{"compound": "cubic yttrium(III) oxide", "system": "(001) biaxial strain, ε = -3%", "method": "HSE06@PBE", "computed smallest direct gap [eV]": 5.846, "measured": "unstrained Y2O3 (Ia-3): band gap = 5.6 eV (approximate value)"}
{"compound": "Zn2HfSnO6 (zinc hafnium tin oxide)", "space_group": "R3, rhombohedral", "method": "HSE06@PBE", "computed band gap [eV]": 4.3}
{"compound": "MgCd3Se2Te2", "space_group": "P3m1, trigonal", "method": "GGA-PBE", "bulk modulus [GPa]": 39}
{"compound": "Hg2Zn2S3Se", "space_group": "P3m1, trigonal", "method": "SevenNet-0 (machine-learned potential)", "formation energy [eV/atom]": -0.4}
{"compound": "B2 CdLa", "method": "PET-OMat-S (machine-learned potential)", "volume [Å³/atom]": 31, "measured": "volume = 29.66 Å³/atom (diffraction)"}
{"compound": "Ga2InP2As", "space_group": "Imm2, orthorhombic", "method": "GGA-PBEsol", "longest distance from In to its first shell of neighbours [Å]": 2.586}
{"compound": "Hf2WVO8", "space_group": "C2/m", "system": "-3% biaxial strain in the (001) plane", "method": "GGA-PBE", "density of states within about 0.4 eV of the Fermi level [states/eV per atom]": 0.420, "spin polarisation near the Fermi level [%]": 63.18, "largest spin moment on one atom [μB]": 2.038, "energy relative to the unstrained cell [meV/atom]": 18.45, "mean in-plane stress, positive in tension [GPa]": -7.995}
{"compound": "SiPI", "space_group": "Ima2, orthorhombic", "method": "DFT-LDA", "remark": "doubtful: the gap is so narrow that the bands may be crossed or inverted", "computed smallest direct gap [eV]": 0.777}
{"compound": "Pb2Ir2O5 (lead iridium oxide)", "space_group": "P4/mmm, tetragonal", "method": "GGA-PBEsol", "net magnetic moment [μB/atom]": 0.2}
{"compound": "WNbO4 (tungsten niobium oxide)", "space_group": "Cmmm, orthorhombic", "system": "-1% strain applied along the [010] axis", "method": "GGA-PBEsol", "density of states within about 0.2 eV of the Fermi level [states/eV per atom]": 0.475, "energy relative to the unstrained cell [meV/atom]": 1.989, "uniaxial stress, positive in tension [GPa]": -5.407}
{"compound": "Mo2GeSi3", "space_group": "Aem2, orthorhombic", "method": "PET-OMAD-S (machine-learned potential)", "formation energy [eV/atom]": -0.5}
{"compound": "HfTiZr2S8 (hafnium titanium zirconium sulfide)", "space_group": "C222, orthorhombic", "system": "(100) biaxial strain, ε = +1.5%", "method": "GFN1-xTB (tight binding)", "remark": "doubtful", "hole mass (harmonic mean over directions) [m_e]": 0.735}